Simulation summary

TeO3 [R-3c] / LDA / calculated E$_{gap}$ 1.5 eV; vs measured: band gap 3.1 eV (reanalysis of a published diffuse reflectance spectrum)
mercury thallium lead chloride (HgTl$_2$PbCl$_4$) [C2/m, no. 12], biaxially strained by -3% in the (100) plane, cell otherwise fixed / r2SCAN0 / calculated E$_{gap}$ 2.9 eV